{"compound": "CuPdScY", "space_group": "Amm2", "method": "DFT (PBEsol)", "remark": "without LO-TO splitting", "highest phonon wavenumber at q = 0 (without LO–TO splitting) [1/cm]": 195}
{"compound": "ZnLaMg2P3", "space_group": "P6_3/mmc", "method": "HSE06 hybrid DFT", "volume [Å^3/atom]": 22.7}
{"compound": "MoPdGeSi", "space_group": "Pmn21", "method": "DFT (PBEsol)", "density of states within about 0.2 eV of the Fermi energy [states/eV per atom]": 0.642, "modulus of rigidity (Hill average) [GPa]": 65.06, "E_VRH [GPa]": 174.1, "Voigt-Reuss-Hill Poisson ratio ν_VRH": 0.338, "speed of sound (longitudinal, polycrystalline) [km s⁻¹]": 5.624, "isotropic aggregate V_S [km s⁻¹]": 2.781}
{"compound": "Ta2Si", "space_group": "P-3m1", "system": "-3% biaxial strain in the (10-10) plane", "method": "DFT-LDA", "calculated band gap [eV]": 0.00, "experiment": "unstrained Ta2Si (I4/mcm): band gap = 0 eV (metallic, no gap)"}
{"compound": "InCsSe", "space_group": "C2/m", "method": "DFT (PBEsol)", "remark": "doubtful", "average high-frequency dielectric constant": 5.834, "long-wavelength refractive index n_∞ averaged over polarisation directions": 2.415}
{"compound": "Sn2NiCo", "space_group": "P-3m1", "method": "HSE06 hybrid DFT", "lowest zone-center optical phonon frequency (negative if imaginary) [1/cm]": 141.4}
{"compound": "rock-salt tin monotelluride", "space_group": "Fm-3m", "system": "biaxially strained by +2% in the (111) plane, cell otherwise fixed", "method": "PBEsol+SOC", "ΔE vs. the undeformed cell [meV atom⁻¹]": 7.696, "mean in-plane stress (negative in compression) [GPa]": 1.904}
{"compound": "In2BaO4", "space_group": "Fd-3m", "method": "MACE-MPA-0 (machine-learned potential)", "volume [Å^3/atom]": 17.0, "experiment": "In2BaO4 (P21/c): volume = 14.68 Å³/atom (diffraction)"}
{"compound": "AlGaBaS4", "space_group": "P4/nbm", "method": "rMS-RPBEl", "volume [Å^3/atom]": 27.2}
{"compound": "CuAuCa", "space_group": "Imm2", "method": "r2SCAN meta-GGA", "remark": "without LO-TO splitting", "highest phonon wavenumber at q = 0 (without LO–TO splitting) [1/cm]": 206}
{"compound": "MgFeNi2C", "space_group": "P4/mmm", "system": "-0.5% uniaxial strain along [100]", "method": "PBEsol+SOC", "net magnetic moment μ [Bohr magnetons per atom]": 0.02}
{"compound": "MnRh", "space_group": "R-3m", "method": "r2SCAN+rVV10", "remark": "not the ground state; doubtful", "calculated band gap [eV]": 0.00}
{"compound": "Ni2LaGe2", "space_group": "I4/mmm", "method": "r2SCAN meta-GGA", "volume [Å^3/atom]": 17.3}
{"compound": "Al4NbTi3", "space_group": "C2/m", "method": "r2SCAN meta-GGA", "density [g/cc]": 4.419, "avg. NN distance r_NN [angstrom]": 2.799, "lattice parameter along the a axis [angstrom]": 9.918, "lattice constant b [angstrom]": 5.627, "length of lattice vector c [angstrom]": 4.963, "lattice parameter β (conventional cell) [degrees]": 110.9}
{"compound": "In4ZnMgO8", "space_group": "F-43m", "method": "optPBE-vdW", "electron band mass [mₑ]": 0.22}
{"compound": "CdPbSe2", "space_group": "P3m1", "method": "r2SCAN+rVV10", "remark": "without LO-TO splitting", "highest phonon wavenumber at q = 0 (without LO–TO splitting) [1/cm]": 218}
{"compound": "Nb3Au2", "space_group": "I4/mmm", "system": "+3% uniaxial strain along [100]", "method": "HSE06 hybrid DFT", "density of states within about 0.2 eV of the Fermi energy [states/eV per atom]": 0.524, "ΔE vs. the undeformed cell [meV atom⁻¹]": 7.649, "σ_uniaxial (tensile > 0) [GPa]": 4.379}
{"compound": "MgLu3O", "space_group": "Pm-3m", "method": "HSE06 hybrid DFT", "volume [Å^3/atom]": 21.0}
{"compound": "CuSiO3", "space_group": "Pmma", "method": "PBEsol+D3(BJ)", "remark": "not the ground state", "largest local magnetic moment (spin contribution) [Bohr magnetons]": 0.645}
{"compound": "CuAg2SbS4", "space_group": "I-42m", "method": "DFT-LDA", "density of states within about 0.2 eV of the Fermi energy [states/eV per atom]": 0.178}
{"compound": "Bi2YNaO6", "space_group": "R3", "system": "with the lattice vectors of NaScBi2O6", "method": "r2SCAN meta-GGA", "static dielectric constant ε_0": 18.2}
{"compound": "ordered Cs0.5Rb0.5Te", "space_group": "Pmc2_1", "method": "r2SCAN meta-GGA", "static dielectric constant ε_0": 8.4}
{"compound": "CuRh3", "space_group": "P4/mmm", "system": "with the lattice vectors of Ag3Cu", "method": "HSE06 hybrid DFT", "calculated band gap [eV]": 0.00}
{"compound": "ordered Mg0.8Zn0.2S", "space_group": "R3m", "method": "TASK", "calculated band gap [eV]": 4.43}